Experimentally, Sc4C3 (I-43d) has a bulk modulus of 157 GPa. According to r2SCAN+rVV10, Sc4C3 [No. 220] has a bulk modulus K of 122 GPa.

According to r2SCAN, LiTi3N2 [P63/mmc] has a bulk modulus K of 91 GPa.

At the r2SCAN level, Ti6AlSi [No. 187] shows a bulk modulus K of 130 GPa.

At the r2SCAN+rVV10 level, Cu2ZnSiTeSe3 [No. 1] shows a bulk modulus K of 70 GPa.

According to r2SCAN, Ca2AlTiO5 [No. 46] has a bulk modulus K of 145 GPa.

According to r2SCAN, Sm6NpO12 [R-3] has a bulk modulus K of 143 GPa.

According to r2SCAN, Hf4CoN2 [No. 63] has a bulk modulus K of 202 GPa.

At the PBEsol level, TbCuAs2 [No. 129] shows a bulk modulus K of 101 GPa.

At the PBEsol level, BaLaO [P4/nmm] shows a bulk modulus K of 20 GPa.

At the r2SCAN level, Sc3CuGa2 [No. 164] shows a bulk modulus K of 89 GPa.

According to r2SCAN, VCrAs2 [Pmc21] has a bulk modulus K of 95 GPa.

At the r2SCAN+U level, CaMnSnO4 [No. 62] shows a bulk modulus K of 96 GPa.

According to r2SCAN+rVV10, ThAgSn2 [No. 139] has a bulk modulus K of 84 GPa.

At the r2SCAN level, Ca3ZnO4 [No. 186] shows a bulk modulus K of 95 GPa.

At the r2SCAN level, MnPt5 [No. 123] shows a bulk modulus K of 240 GPa.

At the r2SCAN+rVV10 level, Rb2GeP2 [Ibam] shows a bulk modulus K of 25 GPa.

According to r2SCAN, BaLaCu10 [No. 47] has a bulk modulus K of 92 GPa.

According to r2SCAN+rVV10, BiOS [No. 64] has a bulk modulus K of 99 GPa.

At the r2SCAN level, A15 Ta3Au [Pm-3n] shows a bulk modulus K of 214 GPa.

At the r2SCAN level, Re2SbO6 [No. 15] shows a bulk modulus K of 162 GPa.

According to r2SCAN+rVV10, LiZr2S4 [No. 227] has a bulk modulus K of 63 GPa.

According to r2SCAN, Si2BP [No. 17] has a bulk modulus K of 120 GPa.

According to r2SCAN, MgPdF6 [Fm-3m] has a bulk modulus K of 81 GPa.

According to r2SCAN, YScV2O8 [No. 119] has a bulk modulus K of 149 GPa.

At the r2SCAN+rVV10 level, CsErCdTe3 [No. 63] shows a bulk modulus K of 23 GPa.

At the r2SCAN level, Mn2As [No. 129] shows a bulk modulus K of 75 GPa.

According to r2SCAN, Ni20Al3B6 [Fm-3m] has a bulk modulus K of 239 GPa.

At the r2SCAN level, Gd(OH)3 [No. 176] shows a bulk modulus K of 79 GPa.

In experiments on Ni2Si (orthorhombic Pbnm, Pnma), the bulk modulus is 147 GPa (x-ray diffraction). According to r2SCAN, θ-Ni2Si [P63/mmc] has a bulk modulus K of 228 GPa.

According to r2SCAN, MnPt2Se6 [No. 12] has a bulk modulus K of 70 GPa.

Experimentally, GaP (F-43m) has a bulk modulus of 87.4 GPa (zincblende, EXAFS). According to r2SCAN+rVV10, zinc-blende GaP has a bulk modulus K of 90 GPa.

At the r2SCAN level, Mn3FeGe2 [No. 38] shows a bulk modulus K of 97 GPa.